DFT results

Formula  Symmetry  System  observed  Functional  Remark  Result
scheelite-type ThGeO₄  -  -  -  HSE06  -  ΔEf -2.9 eV atom⁻¹
Mg₂Cd₂TeS₃  #31  (010) surface plane  -  r²SCAN+rVV10  -  ionisation energy 6.2 eV
CaO₃  #113  (310) surface plane  -  r²SCAN+rVV10  -  surface energy σ 1.2 J/m²
Pd₂Bi₃  #194  -  -  r2SCAN  -  calculated Eg 0.0 eV
NaSnP  P63mc  -  optical gap = 0.95 eV (from a Tauc plot for an indirect gap, at an unstated temperature, by diffuse reflectance)  HSE06  -  calculated Eg 1.0 eV
K₂WO₃  #71  -  -  r²SCAN+rVV10  -  total magnetic moment per atom 0.0 Bohr magnetons per atom
MnCo₂Ni₂Al₅  #166  (11-20) surface plane  -  r2SCAN  -  vacuum work function 4.7 eV
Ni7Ga2O10  P-1  (-212) surface  -  r2SCAN  -  surface energy σ 1.1 J/m²
Li₂Mg₃₀Zn₈O₃₉  #123  -  -  r2SCAN  -  density 4.19 g/cm3
Y4MgGaSi2  I4/mcm  -  -  r2SCAN  the magnetic order is undecided  maximum local magnetic moment 0.04 μ_B; net magnetization 0.03 T; modulus of the electron spin polarization P(EF) 5 %; energy of the lowest non-ferromagnetic order relative to the ferromagnetic state 0.0 meV per magnetic atom
Ni₃Ge₂  #187  -  -  r2SCAN  -  formation energy with respect to competing phases 48 meV atom⁻¹; density of states at the Fermi level 0.43 per eV per atom
Zn2O(SeO3)  P213  -  -  r2SCAN  -  density 4.96 g/cm3; formation energy with respect to competing phases 34 meV atom⁻¹; cohesive energy 3.67 eV atom⁻¹
V5ReSi2  P42/nnm  -  -  r2SCAN  -  density 8.02 g/cm3; formation energy with respect to competing phases -41 meV atom⁻¹; cohesive energy 5.62 eV atom⁻¹; density of states at the Fermi level 0.49 per eV per atom
Si2H2S3  Pnma  P on S's site  -  the study of a defect (r²SCAN+rVV10, along one configuration coordinate)  -  acceptor-related photoluminescence bandwidth (room temperature) 0.40 eV; Huang–Rhys parameter S of the defect center 5.3
hexagonal CaAl₂O₄  -  -  -  HSE06  -  calculated Eg^dir 5.99 eV
Bi₆Mo₂O₁₅  #1  -  -  r²SCAN+rVV10  -  formation energy with respect to competing phases 66 meV atom⁻¹